DFT results

SnTiS4 in I-4, no. 82 | GLLB-SC | reciprocal of the direction-averaged inverse hole effective mass: 0.882 mₑ
zinc-blende GaAs in F-43m | PBEsol | reciprocal of the direction-averaged inverse hole effective mass: 0.066 mₑ | G_H: 42.95 GPa | Hill-averaged Young's modulus: 106.8 GPa | elastic stiffness coefficient c11: 109.1 GPa | elastic stiffness coefficient c12: 49.45 GPa | elastic stiffness coefficient c44: 54.82 GPa; vs experimental value: hole mass 0.5 m_e (zinc blende), shear modulus 46.6 GPa, Young's modulus 119 GPa (single crystal), C11 118.77 GPa (β-ZnS type, single crystal, 298 K), C12 53.2 GPa (zincblende, single crystal, pure), C44 59.4 GPa (zincblende, single crystal, pure)
HgZn2S3 in P3m1 | LDA | reciprocal of the direction-averaged inverse hole effective mass: 0.270 mₑ
delafossite AgInO2 in R-3m, -0.5% biaxial strain in the (0001) plane | SCAN (remark: doubtful) | reciprocal of the direction-averaged inverse hole effective mass: 0.876 mₑ
w-BAs | RPBE+D3 | reciprocal of the direction-averaged inverse hole effective mass: 0.294 mₑ
ordered Ge0.5Si0.5O2 in Cmmm, no. 65 | PBEsol | reciprocal of the direction-averaged inverse hole effective mass: 1.266 mₑ | G_H: 168.7 GPa | Hill-averaged Young's modulus: 417.0 GPa | ν (Hill average): 0.236 | isotropic aggregate V_P: 9.582 km s⁻¹ | transverse elastic wave velocity in the polycrystal: 5.635 km s⁻¹
AlIn2N3 in P-3m1, no. 164, uniaxial ε_[0001] = +2.4%, ε_⊥ = 0 | PBEsol | reciprocal of the direction-averaged inverse hole effective mass: 0.653 mₑ | E(ε) − E(0): 8.123 meV per atom | uniaxial stress (tension positive): 9.702 GPa
antiperovskite AuK3O, under biaxial strain of -1.5% in the (001) plane | mBJ (remark: doubtful) | reciprocal of the direction-averaged inverse hole effective mass: 2.148 mₑ
CdZnSSe in P3m1 | GLLB-SC | reciprocal of the direction-averaged inverse hole effective mass: 0.355 mₑ
2H-SnS2 in P-3m1, no. 164, under biaxial strain of -1% in the (0001) plane | PBE+D3(BJ) | reciprocal of the direction-averaged inverse hole effective mass: 0.840 mₑ | G_H: 23.53 GPa | Hill-averaged Young's modulus: 58.48 GPa | elastic stiffness coefficient c11: 134.9 GPa | elastic stiffness coefficient c12: 35.94 GPa
ordered Sc0.5In0.5N in P-4m2, no. 115 | mBJ | reciprocal of the direction-averaged inverse hole effective mass: 1.166 mₑ
antifluorite K2Se | PBE (remark: doubtful) | reciprocal of the direction-averaged inverse hole effective mass: 3.038 mₑ
NaNCO in R3m, no. 160, under biaxial strain of +1.5% in the (0001) plane | PBEsol | reciprocal of the direction-averaged inverse hole effective mass: 2.508 mₑ | E(ε) − E(0): 0.461 meV per atom | mean in-plane stress σ_∥ (positive = tensile): 0.548 GPa
LiZnP in F-43m | LDA (VWN) | reciprocal of the direction-averaged inverse hole effective mass: 0.213 mₑ
AlSb in F-43m, no. 216, uniaxial strain ∥ [111]: +2.25% | LDA | reciprocal of the direction-averaged inverse hole effective mass: 0.161 mₑ; vs experimental value: unstrained AlSb (F-43m): hole mass 0.4 m_e (mean value)
zinc-blende ZnTe, under an applied pressure of 2 GPa | LAK | reciprocal of the direction-averaged inverse hole effective mass: 0.239 mₑ; vs experimental value: ZnTe (zincblende, F-43m) at ambient pressure: hole mass 0.6 m_e